PBE0@PBE gives ordered Sn₀.₅Ge₀.₅S₁.₅Se₀.₅ (space group No. 1) a calculated bandgap of 3.63 eV.
PBE0@PBE predicts that ordered Cd₀.₅Zn₀.₅Se (space group No. 8) has a calculated smallest direct gap of 2.479 eV. In experiments on Cd0.5Zn0.5Se (alloy, F-43m), the band gap is 2.1 eV (experimental value quoted from Adachi's 2009 compilation).
DFT-PBE predicts that a neutral vacant Sn site (Vac_Sn) in a sheet of SnSe₂ (supercell of 36 atoms) has a separation of the outermost nuclei along the surface normal of 4.168 Å, a mean outward relaxation of the nearest neighbours around the defect of -0.269 Å and a maximum host-atom displacement of 1.134 Å.
WC predicts that Rh₃Co₂Ni (space group No. 155) (remark: doubtful: it includes the strain energy of another functional's geometry) has a ΔHf of 0.08 eV/atom.
DFT-r2SCAN predicts that C40 TaSi2 (space group P6222) (remark: doubtful: it includes the strain energy of another functional's geometry) has a ΔHf of -0.45 eV/atom. In experiments on it, the formation enthalpy is -27.9 kcal/mol, or -0.403 eV/atom (298 K).
DFT-PBE gives the (100) surface of CoNiSi4 (space group C2/m) (12.4 Å film) a work function of 4.90 eV.
DFT-r2SCAN gives HfMoN₂O₂(0 0 1) surface (space group No. 12) (13.0-Å-thick slab) a surface formation energy of 0.67 J/m2.
DFT-PBEsol gives a neutral Sc vacancy (site 3 of 4) in Sc4In3N7 (space group Cm) (42-atom cell, from the pure elements) a formation energy E_f of 9.28 eV.